compound  space group  system  functional  remark  result  lab value
(0 0 1) ordered MgIn0.25Al0.75CrS4 surface  P2/m, #10  -  r²SCAN  may be polar  specific surface energy 0.83 J m-2  -
YCuIn  P-62m, #189  -  r²SCAN  -  density 7.07 g/cm^3; energy relative to the most stable decomposition products -38 meV/atom; E_coh 3.98 eV/atom; DOS at EF 0.37 per eV per atom  -
Mg2CdSeS2  Cmc21, #36  -  r2SCAN+rVV10  -  density 3.45 g/cm^3; energy relative to the most stable decomposition products 59 meV/atom; E_coh 3.62 eV/atom  -
(3 1 1) Zr6Ni7Al16 surface  Fm-3m, #225  non-spin-polarized  r²SCAN  -  specific surface energy 2.04 J m-2  -
FeAl  P4/mmm, #123  -  r²SCAN  -  K0 141 GPa  FeAl (Pm-3m): bulk modulus = 152 GPa
ZnGa2O4  R-3  (11-20) surface  r²SCAN  -  specific surface energy 1.18 J m-2  -
BaPt2O6  P-31m, #162  -  r²SCAN  -  K0 96 GPa  -
BaCu3Sb2  C2/m, #12  -  r²SCAN  -  net magnetization 0.00 μB per atom  -